DFT results

Q: What does PET-OMat-S (machine-learned potential) give for ZnIn₂Se₄ (space group P-42m)?
A: The mean atomic volume is 28.4 A^3/atom.
Experiment gives ZnIn2Se4 (I-4) a volume of 26.60 Å³/atom (diffraction).

Task: estimate the DFT (r2SCAN) result for hexagonal LiO (space group P63/mmc) (+1.6% biaxial strain in the (0001) plane).
Answer: E(ε) − E(0) 1.654 meV atom⁻¹ and avg. in-plane stress (+ = tension) 3.413 GPa

Task: estimate the SevenNet-l3i5 (machine-learned potential) result for TlBiF₄ (space group R-3m) (remark: without LO-TO splitting).
Answer: highest optical phonon frequency at Γ 391 1/cm

Q: What does DFT-PBEsol give for Ag2CuSbS4 (space group I-42m)?
A: The density of states within about 0.2 eV of the Fermi energy is 0.167 states/eV per atom, the Voigt–Reuss–Hill shear modulus is 18.34 GPa, the Young's modulus (Voigt–Reuss–Hill average) is 50.51 GPa, the C11 is 79.35 GPa, the C12 is 58.40 GPa and the C13 is 62.94 GPa.

Q: What does DFT-PBEsol give for AlInSSe₂ (space group Cc)?
A: The electron band mass is 0.19 m_0.

Task: estimate the DFT-PBEsol result for NbZn2Mg (space group P4/mmm) (on the lattice of NbZn2Al).
Answer: ab-plane ρ × λ 13.12 10⁻¹⁶ Ω m² and ρ × λ parallel to the c axis 19.07 10⁻¹⁶ Ω m²

Q: What does LC-ωPBE give for BaTa₂O₆ (space group P4/mmm)?
A: The calculated smallest direct gap is 9.309 eV.
When BaTa2O6 (tetragonal, P4/mbm) is measured, the band gap is 3.8 eV.

Task: estimate the hybrid DFT (HSE06) result for A15 V₃Ga ((001)-plane biaxial strain: +3%).
Answer: density of states within about 0.2 eV of the Fermi energy 0.873 states/eV per atom, E(ε) − E(0) 0.580 meV atom⁻¹ and avg. in-plane stress (+ = tension) 4.174 GPa

Task: estimate the PET-MAD-S 1.6 (machine-learned potential) result for Ca6MgCd3Al2 (space group I4mm).
Answer: transverse sound velocity v_t of the polycrystalline aggregate 2.388 km s⁻¹ and Debye temperature from elastic constants 261.6 K

Task: estimate the MACE-MPA-0 (machine-learned potential) result for Pb5Sn2S5Se2 (space group R3m).
Answer: mean atomic volume 27.4 A^3/atom

Q: What does DFT (LDA) give for Cu₂CdSnS₂Se₂ (space group Fmm2) (remark: doubtful: it includes the strain energy of another functional's geometry)?
A: The heat of formation is -0.40 eV per atom.

Task: estimate the PET-OMAD-S (machine-learned potential) result for SrCd4Se2S3 (space group Immm).
Answer: Voigt–Reuss–Hill shear modulus 29.94 GPa, Young's modulus (Voigt–Reuss–Hill average) 78.07 GPa, ν (Hill average) 0.304, polycrystalline P-wave velocity 4.223 km s⁻¹, transverse sound velocity v_t of the polycrystalline aggregate 2.242 km s⁻¹ and Debye temperature from elastic constants 266.0 K

Q: What does DFT-PBEsol give for NbPdS2 (space group P-6m2)?
A: The heat of formation is -0.87 eV per atom.

Q: What does MS2 give for ZrAl2Ge (space group I4/mmm) (remark: doubtful: it includes the strain energy of another functional's geometry)?
A: The heat of formation is -0.52 eV per atom.

Q: What does HSEsol+SOC give for CdPbGeO4 (space group Pmc21) (-0.8% biaxial strain in the (100) plane) (remark: doubtful)?
A: The calculated band gap is 0.41 eV.

Q: What does PET-OMAD-S (machine-learned potential) give for KYS₂ (space group R-3m)?
A: The mean atomic volume is 25.0 A^3/atom.
Experiment gives it a volume of 25.54 Å³/atom (293 K, diffraction).